- Zr2VB4 (Immm), on the lattice of Ta2VB4: PBEsol near-Fermi-level density of states (DOS, window half-width ≈ 0.2 eV) 0.360 states/eV per atom
- Cu2In2Sn (P-3m1), on the lattice of Rh2In2Sn: rSCAN near-Fermi-level density of states (DOS, window half-width ≈ 0.2 eV) 0.327 states/eV per atom
- CaCu2Si2N (I4/mmm): MS2 near-Fermi-level density of states (DOS, window half-width ≈ 0.2 eV) 0.264 states/eV per atom
- scandium rhodium nickel boride (ScRh2NiB) (P4/mmm): WC near-Fermi-level density of states (DOS, window half-width ≈ 0.2 eV) 0.063 states/eV per atom
- Ti-Ir-Rh compound Ti3IrRh2 (P4/mmm): PBEsol near-Fermi-level density of states (DOS, window half-width ≈ 0.2 eV) 1.141 states/eV per atom, isotropic shear modulus μ (Hill approximation) 67.70 GPa, VRH Young's modulus 184.4 GPa, single-crystal elastic constant C11 339.7 GPa, single-crystal elastic constant C12 156.1 GPa, single-crystal elastic constant C13 173.1 GPa
- Ti-Co-Cu compound Ti3Co2Cu (P4/mmm), +3% (001) biaxial strain, out-of-plane dimension fixed: rMS-RPBEl near-Fermi-level density of states (DOS, window half-width ≈ 0.2 eV) 0.669 states/eV per atom, near-EF spin polarization 31.35 %, highest spin magnetic moment among all atomic sites 1.453 μ_B
- Zr-Ga-Al compound ZrGaAl (P4/nmm): PBEsol near-Fermi-level density of states (DOS, window half-width ≈ 0.2 eV) 0.415 states/eV per atom, isotropic shear modulus μ (Hill approximation) 61.58 GPa, VRH Young's modulus 156.6 GPa, single-crystal elastic constant C11 191.2 GPa, single-crystal elastic constant C12 107.9 GPa, single-crystal elastic constant C13 49.89 GPa
- Zr2Pt2GaAl (P-6m2): r2SCAN near-Fermi-level density of states (DOS, window half-width ≈ 0.2 eV) 0.567 states/eV per atom, direction-averaged ωp 5.489 eV, free-carrier plasma energy in the ab plane 3.664 eV, Drude plasma energy ħω_p along the c axis 7.971 eV, ρ × λ (directional average) 9.916 10⁻¹⁶ Ω m², (ρλ)_ab 22.16 10⁻¹⁶ Ω m²
- Sc-Hf-Cu-Zn compound ScHfCuZn (P4mm): AM05 near-Fermi-level density of states (DOS, window half-width ≈ 0.2 eV) 1.112 states/eV per atom
- Ag-Pd compound Ag5Pd (P-62m), with the lattice vectors of Ag5In: HSEsol near-Fermi-level density of states (DOS, window half-width ≈ 0.2 eV) 0.270 states/eV per atom
- LaCuP (P63/mmc): SCAN (remark: doubtful: the average over energy may be far from the value at the Fermi level itself, and can even change the other way) near-Fermi-level density of states (DOS, window half-width ≈ 0.2 eV) 0.662 states/eV per atom
- Au-Cu-Zn-Al compound AuCuZnAl (P4mm): r2SCAN near-Fermi-level density of states (DOS, window half-width ≈ 0.2 eV) 0.223 states/eV per atom, average band velocity magnitude at EF 10.62 10⁵ m/s, direction-averaged ωp 7.543 eV, free-carrier plasma energy in the ab plane 7.846 eV, Drude plasma energy ħω_p along the c axis 6.897 eV, ρ × λ (directional average) 10.90 10⁻¹⁶ Ω m²
- ScPtPd2 (P4/mmm), at 5 GPa: mBEEF near-Fermi-level density of states (DOS, window half-width ≈ 0.2 eV) 0.697 states/eV per atom, average band velocity magnitude at EF 3.866 10⁵ m/s
- W-Ru compound W4Ru (I4/mmm), with the lattice vectors of W4Ag: HSE06 near-Fermi-level density of states (DOS, window half-width ≈ 0.2 eV) 0.771 states/eV per atom
- BaSrCd4In2Ga2 (Amm2): PBEsol near-Fermi-level density of states (DOS, window half-width ≈ 0.2 eV) 0.400 states/eV per atom, isotropic shear modulus μ (Hill approximation) 24.67 GPa, VRH Young's modulus 63.20 GPa, Poisson's ratio (Voigt–Reuss–Hill average) 0.281, vL (polycrystal) 3.438 km s⁻¹, transverse wave speed cT in a polycrystalline solid 1.898 km s⁻¹
- Mg-Cd compound Mg2Cd (C2/c), with the lattice vectors of Mg2Rh: mBEEF near-Fermi-level density of states (DOS, window half-width ≈ 0.2 eV) 0.277 states/eV per atom
- TiNb2VN4 (Pmm2): PBEsol near-Fermi-level density of states (DOS, window half-width ≈ 0.2 eV) 0.413 states/eV per atom, isotropic shear modulus μ (Hill approximation) 194.6 GPa, VRH Young's modulus 486.8 GPa, Poisson's ratio (Voigt–Reuss–Hill average) 0.251, vL (polycrystal) 8.941 km s⁻¹, transverse wave speed cT in a polycrystalline solid 5.155 km s⁻¹
- Ag2Ga2S3Se (R3m), with the lattice vectors of In2Ga2S3Se: optB88-vdW near-Fermi-level density of states (DOS, window half-width ≈ 0.2 eV) 0.406 states/eV per atom
- Ta-Au compound Ta4Au (Fmmm): HSE06 near-Fermi-level density of states (DOS, window half-width ≈ 0.2 eV) 0.700 states/eV per atom
- Ba-Pt-Sn compound BaPtSn3 (I4mm), with the lattice vectors of BaPtGe3: OFR2 near-Fermi-level density of states (DOS, window half-width ≈ 0.2 eV) 0.279 states/eV per atom
- hcp nickel (P6_3/mmc), under +1.5% shear between [1-100] and [11-20]: LDA near-Fermi-level density of states (DOS, window half-width ≈ 0.2 eV) 1.976 states/eV per atom, average band velocity magnitude at EF 2.009 10⁵ m/s, near-EF spin polarization -82.11 %, highest spin magnetic moment among all atomic sites 0.640 μ_B [expt.: unstrained Ni (Fm-3m): ordered moment = 0.6 μB (for Ni, reduced to saturation at 0 K)]
- yttrium carbide (Y3C) (R-3c): r2SCAN+SOC near-Fermi-level density of states (DOS, window half-width ≈ 0.2 eV) 1.373 states/eV per atom
- ruthenium palladium nickel germanide (RuPd2NiGe2) (P-4m2), +1.5% uniaxial strain parallel to [001]: SOGGA near-Fermi-level density of states (DOS, window half-width ≈ 0.2 eV) 0.785 states/eV per atom, E_strain 1.675 meV/atom, uniaxial stress (+ tensile, − compressive) 2.586 GPa
- MoPd4 (R-3m), +0.75% biaxial strain in the (0001) plane: LDA near-Fermi-level density of states (DOS, window half-width ≈ 0.2 eV) 1.338 states/eV per atom
- La-Pd-Ga-Al compound LaPdGa2Al4 (P4/mmm): WC near-Fermi-level density of states (DOS, window half-width ≈ 0.2 eV) 0.242 states/eV per atom
- Cd2SeTe (P4/nmm): LDA near-Fermi-level density of states (DOS, window half-width ≈ 0.2 eV) 0.387 states/eV per atom
- Mg-Y-Ag compound MgY2Ag (P4/mmm): optB88-vdW near-Fermi-level density of states (DOS, window half-width ≈ 0.2 eV) 0.955 states/eV per atom, average band velocity magnitude at EF 2.632 10⁵ m/s
- Ca-Rh-Pd compound Ca2Rh3Pd (R-3m), with the lattice vectors of Ca2Rh3Ni: PBEsol near-Fermi-level density of states (DOS, window half-width ≈ 0.2 eV) 0.740 states/eV per atom
- hafnium zirconium boride (HfZrB4) (P6/mmm): HSE06 near-Fermi-level density of states (DOS, window half-width ≈ 0.2 eV) 0.076 states/eV per atom
- iron tin silicide (Fe6SnSi) (P4/mmm): PBEsol near-Fermi-level density of states (DOS, window half-width ≈ 0.2 eV) 0.787 states/eV per atom, near-EF spin polarization -26.78 %, isotropic shear modulus μ (Hill approximation) 76.27 GPa, VRH Young's modulus 203.3 GPa, single-crystal elastic constant C11 354.0 GPa, single-crystal elastic constant C12 91.34 GPa
- hafnium iridium boride (HfIr2B2) (I4/mmm): WC near-Fermi-level density of states (DOS, window half-width ≈ 0.2 eV) 0.249 states/eV per atom
- Ti2CuB2 (Cmmm): TM near-Fermi-level density of states (DOS, window half-width ≈ 0.2 eV) 0.400 states/eV per atom